Formula & Symmetry & Case & Method & Remark & Result & observed \\
\hline
Sc4S3 & Cmmm & - & r2SCAN meta-GGA & - & plasma energy in r2SCAN 2.92 eV; resistivity at 300 K of a square wire 8 nm wide in r2SCAN 57.1 μΩ cm; phonon-limited resistivity at 77 K by Ziman's formula in r2SCAN 5.72 μΩ cm; Drude lifetime of the electrons at 300 K in r2SCAN 12.2 fs; rise of the phonon-limited resistivity with temperature at 300 K in r2SCAN 0.382 % per K; ratio of the highest to the lowest resistivity by direction in r2SCAN 1.86 & - \\
Ni3Pd4 & C2/m & - & r2SCAN meta-GGA & - & formation energy 0.0 eV per atom & - \\
Cu3Se2 & P-421m & - & r2SCAN meta-GGA & - & shear modulus 25 GPa; Young's modulus 67 GPa & - \\
(0001) Sr2LaN2 surface & R-3m & - & r2SCAN meta-GGA & - & work function 3.4 eV & - \\
Sb2TeS2 & C2/m & - & r2SCAN's bands fitted to HSE06's (with spin-orbit coupling) & - & band gap of the bands used, in HSE06 with spin-orbit coupling 1.38 eV & - \\
orthorhombic zinc silicon nitride & - & - & MPB, on r2SCAN with the gap of HSE06 & - & least pitch of two waveguides at 633 nm 984 nm & - \\
Ge2Te3 & R-3m & - & vdW-DF-cx & - & formation energy 0.0 eV per atom & - \\
Ga2Sb2Te5 & P-3m1 & - & r2SCAN, for the best-conducting or the mean polarisation & above a zero of ε1 at 0.63 eV that is too damped to count & energy of the lowest plasmon for the best-conducting or the mean polarisation 16.40 eV & - \\
(101) Zn2NI surface & Pnma & - & r2SCAN+rVV10 & - & surface energy 0.8 J/m² & - \\
SrRuO3 & Pnma & - & Meep, on r2SCAN & - & wire-grid extinction ratio at 365 nm 16.5 dB; wire-grid transmittance at 365 nm 66 % & - \\
ZrGe2O6 & P-31m & - & HSE06 with spin-orbit coupling where it matters, over all directions & - & electron effective mass 1.03 electron masses & - \\
MnCoGa & I4mm & - & r2SCAN meta-GGA & - & lowest plasma frequency of any direction 5.75 eV; highest plasma frequency of any direction 5.96 eV; plasma frequency along a 5.75 eV; plasma frequency along b 5.75 eV; plasma frequency along c 5.96 eV; root-mean-square Fermi velocity 9.93 10⁵ m/s & - \\
Ni3(AsO4)2 & Cmce & temperature: 300, grain: 50, mass of: Ni, mass: 138.9 & Boltzmann equation in r2SCAN+U, with Ni's mass set to 138.9 & - & mean width of the phonons, as a share of their frequency, at 300 K by the Boltzmann equation in r2SCAN+U, with one element's mass changed 1.42 %; share of the lattice thermal conductivity that is tunnelling between modes at 300 K by the Boltzmann equation in r2SCAN+U, with one element's mass changed 2.24 %; share of the heat-carrying phonons' scattering that is by four-phonon collisions at 300 K by the Boltzmann equation in r2SCAN+U, with one element's mass changed 3.4 %; free path beyond which half of the heat is carried at 300 K by the Boltzmann equation in r2SCAN+U, with one element's mass changed 113.7 nm & - \\
Hf6PtC4 & Cmcm & - & r2SCAN meta-GGA & - & density 13.61 g/cm³; energy above competing phases -1 meV/atom; cohesive energy 7.81 eV/atom; states at Fermi level 0.25 per eV per atom & - \\
Cd3Te2Se & Imm2 & - & r2SCAN+rVV10 & - & calculated least direct gap 0.99 eV & - \\
Si3P4 & I-42m & - & r2SCAN meta-GGA & - & formation energy -0.1 eV per atom & - \\
GeCl & R-3m & temperature: 300 & Boltzmann equation in the hybrid HSE06+D3 & - & mean lattice thermal conductivity at 300 K by the Boltzmann equation in HSE06 1.75 W/(m K); mean width of the phonons, as a share of their frequency, at 300 K by the Boltzmann equation in HSE06 7.10 %; share of the lattice thermal conductivity that is tunnelling between modes at 300 K by the Boltzmann equation in HSE06 6.00 % & - \\
cubic calcium metagermanate perovskite & - & - & r2SCAN meta-GGA & - & shear modulus 136 GPa; Young's modulus 335 GPa & CaGeO3 (Pnma): shear modulus = 109.5 GPa (ultrasonic interferometry with synchrotron X-rays) \\
(112) TiW2Re surface & Immm & - & r2SCAN meta-GGA & - & work function 4.8 eV & - \\
MgHf2N3 & Immm & - & r2SCAN meta-GGA & - & bulk modulus 237 GPa & - \\
Np2NiIr3 & R-3m & - & r2SCAN meta-GGA & - & magnetic moment 1.2 μB per atom & - \\
Sr3Nb2O7 & Cmcm & - & r2SCAN meta-GGA & - & density 5.55 g/cm³; energy above competing phases 11 meV/atom; cohesive energy 6.25 eV/atom; states at Fermi level 0.22 per eV per atom & - \\
BaGa2As2O7 & R32 & - & HSE06 with spin-orbit coupling where it matters, over all directions & - & electron effective mass 1.86 electron masses & - \\
Ti4As3 & I-43d & - & r2SCAN+rVV10, from the Fermi surface & - & mean plasma frequency 2.55 eV & - \\
Na2TiTeO6 & R3 & - & r2SCANh & - & volume 12 Å³ per atom & - \\
Ca2Ni2In & C2/c & - & r2SCAN meta-GGA & - & density 4.98 g/cm³; energy above competing phases 33 meV/atom; cohesive energy 3.45 eV/atom; states at Fermi level 0.54 per eV per atom & - \\
MgNiP4O12 & C2/c & - & r2SCAN+U & - & density 3.16 g/cm³; energy above competing phases -2 meV/atom & - \\
BaCaAg & P21/c & - & DFT (PBEsol) & - & volume 36 Å³ per atom & - \\
KCu2TaS4 & Ama2 & - & ensemble Monte Carlo (on r2SCAN's valleys corrected by HSE06) & with couplings borrowed from higher states, still rising where the simulation ends & maximum drift velocity of electrons 0.30 10⁷ cm/s & - \\
Fe7Ni2 & C2/m & - & DFT (PBEsol) & - & phonon-limited resistivity at 300 K along the best direction 6.77 μΩ cm; mean spin polarisation of a current that phonons alone scatter 91 %; size of the mean spin polarisation of a current that phonons alone scatter 91 %; largest spin polarisation along any direction of a current that phonons alone scatter 95 % & - \\
Mn3Co4Ge & I4/mmm & double counting: fixed, bands: r2scan, kelvin: 600, wavelength: 5000 & r2SCAN+DMFT at 600 K with a fixed double counting, paramagnetic, from the conductivity under 0.5 eV & - & plasma energy of the conductivity under 0.5 eV by DMFT 4.71 eV & - \\
fergusonite YNbO4 & C2/c & - & r2SCAN meta-GGA & - & density 5.53 g/cm³; energy above competing phases -113 meV/atom; cohesive energy 7.12 eV/atom & density = 5.52 g/cm³ \\